PBEsol run on Co₂Fe (space group C2/m, #12), -1.5% [001] uniaxial strain finished: lattice constant a = 10.93 Å, lattice constant b = 2.463 Å, lattice constant c = 4.853 Å, density = 9.067 g/cm³, mean distance to the nearest neighbour = 2.402 Å, shortest distance from Co to its first shell of neighbours = 2.372 Å
PBEsol run on CrTa₂C₂ (space group R3̄m, #166), ISPIN = 1 finished: lattice constant a = 3.079 Å, lattice constant c = 21.00 Å, density = 12.65 g/cm³, mean distance to the nearest neighbour = 2.108 Å
PBEsol run on MgZn2O3 (space group P3m1), -2% biaxial strain in the (0001) plane finished: lattice constant a = 3.187 Å, lattice constant c = 15.79 Å, density = 4.854 g/cm³, mean distance to the nearest neighbour = 1.956 Å, shortest distance from Zn to its first shell of neighbours = 1.959 Å, longest distance from Zn to its first shell of neighbours = 1.968 Å
PBEsol run on Cu (space group Fm-3m), at 7.5 GPa finished: lattice constant a = 3.518 Å, density = 9.695 g/cm³, mean distance to the nearest neighbour = 2.488 Å, shortest distance from Cu to its first shell of neighbours = 2.488 Å, longest distance from Cu to its first shell of neighbours = 2.488 Å, change in volume = -3.999 % [measured: Cu (Fm-3m) at ambient pressure: density 8960 kg/m³ (at STP); Cu (fcc, Fm-3m) at ambient pressure: a = 3.62 Å]